First-principles data

## cesium hexachlorotungstate(IV) (Cs<sub>2</sub>WCl<sub>6</sub>) [Fm-3m, No. 225], in the Rb<sub>2</sub>WCl<sub>6</sub> lattice
DFT (PBEsol) results
density of electronic states g(E) within roughly 0.2 eV on either side of the Fermi level: 1.173 states/eV per atom
shear modulus (VRH average): 9.77 GPa
Young's modulus E in the Hill approximation: 25.42 GPa
single-crystal elastic constant C11: 30.58 GPa
single-crystal elastic constant C12: 16.74 GPa
single-crystal elastic constant C44: 12.30 GPa

## rock salt barium sulfide [Fm-3m, No. 225]
MACE-MPA-0 (machine-learned potential) results
shear modulus (VRH average): 25.58 GPa
Young's modulus E in the Hill approximation: 64.32 GPa
single-crystal elastic constant C11: 89.90 GPa
single-crystal elastic constant C12: 21.35 GPa
single-crystal elastic constant C44: 20.99 GPa
Poisson's ratio (Hill): 0.258

## HfTi3Si4 [Pm]
PET-OMAD-S (machine-learned potential) results
heat of formation: -0.85 eV/atom

## In3P2As [P3m1]
DFT-LDA results
lowest Γ-point phonon frequency excluding acoustic modes (imaginary reported as negative): 42.20 cm^-1

## yttrium scandium nitride (YSc<sub>4</sub>N<sub>5</sub>) [Immm, No. 71]
DFT (PBE) results
mean atomic volume: 12.2 Å³/atom

## HgGeSb<sub>2</sub> [R3m, No. 160], uniaxially strained by +1.6% along [0001]
DFT (PBEsol) results
mean atomic volume: 31.8 Å³/atom

## tin lead silicide (Sn<sub>2</sub>PbSi<sub>5</sub>) [Pm, No. 6], in the Sn<sub>2</sub>GeSi<sub>5</sub> lattice
DFT (PBE) results
remark: doubtful
density of electronic states g(E) within roughly 0.2 eV on either side of the Fermi level: 0.038 states/eV per atom

## InBNP [P3m1, No. 156], 4 GPa
PET-OMat-S (machine-learned potential) results
mean atomic volume: 13.7 Å³/atom

## A15 Nb<sub>3</sub>Rh, uniaxially strained by +1.5% along [110]
DFT (PBE) results
mean atomic volume: 17.3 Å³/atom
experimental value: unstrained Nb3Rh (Pm-3n): volume 16.73 Å³/atom (diffraction)

## Zn<sub>4</sub>SnSiO<sub>8</sub> [F-43m, No. 216]
SevenNet-0+D3(BJ) (machine-learned potential) results
heat of formation: -1.74 eV/atom

## cobalt palladium silicide (Co<sub>3</sub>PdSi<sub>4</sub>) [R3, No. 146]
DFT (r2SCAN) results
remark: doubtful: it includes the strain energy of another functional's geometry
heat of formation: -0.38 eV/atom

## TiTaCo6 [P4/mmm]
DFT-LDA results
density of electronic states g(E) within roughly 0.2 eV on either side of the Fermi level: 1.098 states/eV per atom
shear modulus (VRH average): 140.0 GPa
Young's modulus E in the Hill approximation: 359.2 GPa
single-crystal elastic constant C11: 397.7 GPa
single-crystal elastic constant C12: 216.8 GPa
single-crystal elastic constant C13: 214.8 GPa

## GeSi2O6 [C222], +3% biaxial strain in the (010) plane, other dimensions held
DFT (PBEsol) results
total energy per atom referenced to zero strain: 21.78 meV per atom
mean in-plane stress (negative in compression): 7.954 GPa

## vanadium tin selenide (VSnSe<sub>4</sub>) [P2/m, No. 10], uniaxially strained by +3.6% along [001]
DFT-LDA results
density of electronic states g(E) within roughly 0.2 eV on either side of the Fermi level: 0.584 states/eV per atom
DOS spin polarization near E<sub>F</sub>: 1.36 %
largest local spin magnetic moment μ<sub>spin</sub>: 0.229 μB

## WMoN2 [P3m1], -2% biaxial strain in the (10-10) plane
DFT (PBE) results
mean atomic volume: 11.8 Å³/atom

## Mo<sub>2</sub>SSe<sub>3</sub>, 2D sheet
rSCAN results
harmonic mean of the directional hole effective masses: 0.601 m_0